Calculated properties

Calculations on B1 MgSe with GGA-PBEsol yield a modulus of rigidity (Hill average) of 44.36 GPa, an aggregate Young's modulus Y (VRH) of 108.4 GPa, a stiffness matrix element C11 of 127.2 GPa, a stiffness matrix element C12 of 33.96 GPa and a stiffness matrix element C44 of 42.91 GPa.

With GGA-PBEsol, we obtain for Fe3 Ni1 Si1 in P213 (ε_biax = +3.6% in the (001) plane, all other strains zero) a ⟨d_NN⟩ of 2.406 Å, a minimum first-shell distance around Fe of 2.455 Å and a largest Fe–ligand distance in the first coordination shell of 2.684 Å.

Calculations on Ba2SrTi3O9 in P4mm (+1.5% biaxial strain in the (100) plane) with GGA-PBEsol yield a lattice constant c of 12.19 Å, a crystal density of 5.675 g cm⁻³, a ⟨d_NN⟩ of 2.075 Å, a minimum first-shell distance around Ba of 2.784 Å, a largest Ba–ligand distance in the first coordination shell of 2.967 Å and a strain component in the direction normal to (100) of -0.991 %.

With r²SCAN, we obtain for Pb2 Se1 Te1 in R-3m (ε_biax = -0.5% in the (0001) plane) a mean atomic volume of 31.9 Å³ per atom.

When Ba2SiO4 (Pnma) at ambient pressure is measured, the volume is 15.84 Å³/atom (diffraction). With GGA-PBEsol, we obtain for orthorhombic Ba2SiO4 in Pnma (at 3 GPa) a mean atomic volume of 15.1 Å³ per atom.

Measurements on unstrained Na2CO3 (C2/m) find a refractive index of 1.535 (powder). With GGA-PBEsol, we obtain for monoclinic Na2CO3 (+1% [001] uniaxial strain) a minimum optical phonon frequency ω_min at the Γ point (imaginary modes negative) of -72.84 cm^-1, a mean electronic dielectric constant ε_∞ of 2.371 and an isotropically averaged refractive index n(λ → ∞) of 1.540.

With MACE-MPA-0+D3(BJ) (machine-learned potential), we obtain for O9 Pb3 Ti2 Zr1 in Pm (-1% [010] uniaxial strain) a mean atomic volume of 13.6 Å³ per atom.

With GGA-PBEsol, we obtain for 2H-CuInO2 (ε_biax = -3.6% in the (0001) plane, all other strains zero) a minimum optical phonon frequency ω_min at the Γ point (imaginary modes negative) of 23.94 cm^-1.